Simulation summary

| Compound | Symmetry | Case | experiment | Theory | Result |
|---|---|---|---|---|---|
| monoclinic Li<sub>2</sub>Mn<sub>3</sub>NbO<sub>8</sub> | C2/m | - | - | PBE | lattice parameter along the a axis 10.06 Å; b 6.144 Å; c-axis length 6.146 Å |
| trigonal NbWSe<sub>3</sub>Te | P3m1 | Nb-site Bi, 1 in 4 | - | PBE+D3(BJ) | lattice parameter along the a axis 3.386 Å; c-axis length 13.42 Å; mean distance between the dopant and its 6 nearest neighbours 2.967 Å; relative change in mean atomic volume 2.850 % |
| triclinic AlCu | P-1 | Cu-site Ag (site 1 of 3), 20% Ag | - | PBEsol | lattice parameter along the a axis 4.064 Å; b 6.483 Å; c-axis length 6.455 Å; mean distance between the dopant and its 10 nearest neighbours 2.656 Å; relative change in mean atomic volume 5.355 % |
| trigonal GaAl<sub>2</sub> | P-3m1 | Ga-site Ge, 1 in 9 | - | PBEsol | lattice parameter along the a axis 2.869 Å; mean distance between the dopant and its 12 nearest neighbours 2.879 Å; relative change in mean atomic volume 0.196 % |
| monoclinic NbSnSeS<sub>3</sub> | Pm | - | - | PBE+D3(BJ) | lattice parameter along the a axis 5.683 Å; b 3.533 Å; c-axis length 6.557 Å; crystallographic density D<sub>x</sub> 4.880 g/cm3; mean nearest-neighbour distance 2.504 Å; lattice parameter β (conventional cell) 91.29 degrees |
| orthorhombic HfWO<sub>5</sub> | Pmma | - | - | PBE | lattice parameter along the a axis 7.450 Å; b 3.853 Å; c-axis length 6.302 Å |
| tetragonal WReO<sub>6</sub> | P4/mmm | - | - | PBE | lattice parameter along the a axis 3.814 Å; c-axis length 7.633 Å |
| trigonal Cd<sub>3</sub>SeTe<sub>2</sub> | P3m1 | - | - | PBE | lattice parameter along the a axis 4.585 Å; c-axis length 11.22 Å; crystallographic density D<sub>x</sub> 5.459 g/cm3; mean nearest-neighbour distance 2.773 Å; closest atom–atom distance 2.686 Å |
| orthorhombic Ir<sub>3</sub>Pt | Pmmn | - | - | PBEsol | lattice parameter along the a axis 2.728 Å; b 3.849 Å; c-axis length 10.90 Å |
| delta′-NbN | P63/mmc | - | a = 2.97, c = 5.55 Å (δ'); NbN (phase not stated): density = 8.4 g/cm³ (298 K) | PBEsol | lattice parameter along the a axis 2.958 Å; c-axis length 5.503 Å; crystallographic density D<sub>x</sub> 8.517 g/cm3; mean nearest-neighbour distance 2.193 Å; closest atom–atom distance 2.193 Å |
| triclinic GeSi<sub>2</sub> | P1 | - | - | PBE | lattice parameter along the a axis 3.920 Å; b 6.475 Å; c-axis length 10.36 Å |
| Ca3Zr3Sn2C2 | P-4m2 | - | - | PBEsol | lattice parameter along the a axis 4.681 Å; c-axis length 9.365 Å |
| monoclinic ordered Mg<sub>0.25</sub>Cd<sub>0.25</sub>Zn<sub>0.5</sub>O | Pm | - | - | PBEsol | lattice parameter along the a axis 5.349 Å; b 3.316 Å; c-axis length 5.805 Å |
| B1 PbTe | - | - | a = 6.45 Å (single crystal, single-crystal X-ray diffraction), density = 8.16 g/cm³ (altaite, 293 K) | PBEsol | lattice parameter along the a axis 6.442 Å; crystallographic density D<sub>x</sub> 8.318 g/cm3; mean nearest-neighbour distance 3.221 Å; average distance between Te and its 6 nearest neighbours 3.221 Å |
| hexagonal ScAuGe | P6<sub>3</sub>mc | - | a = 4.308, c = 6.846 Å (X-ray diffraction) | PBE | lattice parameter along the a axis 4.365 Å; c-axis length 6.905 Å |
| rutile-type CoF<sub>2</sub> | - | - | a = 4.7, c = 3.18 Å (rutile), density = 4.46 g/cm³ (tetragonal) | PBEsol | lattice parameter along the a axis 4.621 Å; c-axis length 3.197 Å; crystallographic density D<sub>x</sub> 4.715 g/cm3; mean nearest-neighbour distance 1.985 Å; closest atom–atom distance 1.985 Å |
| orthorhombic Ba<sub>3</sub>Sc<sub>2</sub>S<sub>6</sub> | Fmmm | - | - | PBEsol | lattice parameter along the a axis 6.916 Å; b 6.922 Å; c-axis length 24.64 Å |
| monoclinic GaAl<sub>5</sub>N<sub>3</sub>P<sub>3</sub> | Cm | - | - | PBEsol | lattice parameter along the a axis 12.55 Å; b 3.478 Å; c-axis length 8.507 Å |
| Se | P3121 | Br substituting for Se, 1 in 27 | - | PBEsol | lattice parameter along the a axis 4.100 Å; c-axis length 5.099 Å; mean distance between the dopant and its 2 nearest neighbours 2.832 Å; relative change in mean atomic volume 1.982 % |
| orthorhombic ordered Zr<sub>0.5</sub>Ti<sub>0.5</sub>O<sub>2</sub> | Pnc2 | Zr-site Hf, 1 in 4 | - | PBEsol | lattice parameter along the a axis 5.011 Å; b 4.792 Å; c-axis length 5.606 Å; mean distance between the dopant and its 6 nearest neighbours 2.073 Å; relative change in mean atomic volume -0.135 % |
| GeIBr | - | sheet | - | PBEsol | lattice parameter along the a axis 4.072 Å; mean nearest-neighbour distance 2.854 Å; thickness t measured between outermost atomic centres 3.632 Å; average distance between I and its 3 nearest neighbours 2.974 Å; average distance between Br and its 3 nearest neighbours 2.803 Å |
| hexagonal SbNbS<sub>4</sub> | P-6m2 | - | - | rVV10 | lattice parameter along the a axis 3.502 Å; c-axis length 12.32 Å |
| orthorhombic HfGeTe<sub>4</sub> | Cmc2<sub>1</sub> | - | a = 3.979, b = 15.953, c = 10.973 Å (290 K, diffraction, on the paper's own axes), density = 7.35 g/cm³ (orthorhombic, 113 K, X-ray density) | PBE | lattice parameter along the a axis 4.021 Å; b 16.97 Å; c-axis length 11.07 Å; crystallographic density D<sub>x</sub> 6.694 g/cm3; mean nearest-neighbour distance 2.755 Å; closest atom–atom distance 2.711 Å |
| monoclinic ordered Ba<sub>0.5</sub>Sr<sub>0.5</sub>Ga<sub>2</sub>Te<sub>4</sub> | C2 | - | - | PBEsol | lattice parameter along the a axis 10.64 Å; b 8.298 Å; c-axis length 10.63 Å |